DFT results

Crystal & Symmetry & System & Method & Remark & Maximum zone-center phonon frequency (no LO-TO splitting) [cm-1] & expt. \\
\hline
ordered Hf0.5Zr0.5O2 & P-4m2, tetragonal & - & PET-OMat-S (machine-learned potential) & without LO-TO splitting & 639 & - \\
NiAs-type PtSb & P63/mmc, hexagonal & -1% equibiaxial strain in (11-20) & PBE & without LO-TO splitting & 185 & - \\
ordered Sc0.5In0.5N & P4/mmm, tetragonal & [110] axis strained uniaxially by +1.2% & PET-OMat-S (machine-learned potential) & without LO-TO splitting & 506 & - \\
ordered InP0.5As0.5 & P-4m2, tetragonal & [110], [001] shear strain component = +2.4% & PBEsol & without LO-TO splitting & 300 & - \\
TiTaAl2 & Pmmm, orthorhombic & - & PBE & without LO-TO splitting & 312 & - \\
tetragonal MoSi2 & - & - & LDA & without LO-TO splitting & 445 & highest zone-centre phonon = 440 cm⁻¹ (Raman scattering) \\
HfPtS4 & P2/m, monoclinic & - & SevenNet-l3i5+D3(BJ) (machine-learned potential) & without LO-TO splitting & 334 & - \\
ZrC & Fm-3m, cubic & at the lattice parameters of TiC & PBE & without LO-TO splitting & 638 & - \\
zinc-blende AlP & F-43m, cubic & - & PET-OMat-S (machine-learned potential) & without LO-TO splitting & 428 & zone-centre TO phonon = 13.2 THz \\
Al2SeS & P-6m2 & - & PBE+D3(BJ) & without LO-TO splitting & 484 & - \\
3R-CuInO2 & - & +2.25% (0001) biaxial strain, out-of-plane dimension fixed & PBE & without LO-TO splitting & 596 & unstrained CuInO2 (3-layer polytype, R-3m): highest zone-centre phonon = 678 cm⁻¹ (powder, Raman) \\
Pb3S2Se & P-3m1, trigonal & - & MACE-MPA-0 (machine-learned potential) & without LO-TO splitting & 258 & - \\
Sr2LuNbO6 & Amm2, orthorhombic & - & MACE-MPA-0 (machine-learned potential) & without LO-TO splitting & 776 & - \\
Y2O3 & P6/mmm, hexagonal & - & PBE & without LO-TO splitting & 629 & Y2O3 (Ia-3): highest zone-centre phonon = 592 cm⁻¹ (powder, Raman) \\
1T-HfSe2 & P-3m1, trigonal & - & rev-vdW-DF2 & without LO-TO splitting & 215 & - \\
CdGeN2 & R3m & - & PET-OMAD-S (machine-learned potential) & without LO-TO splitting & 833 & - \\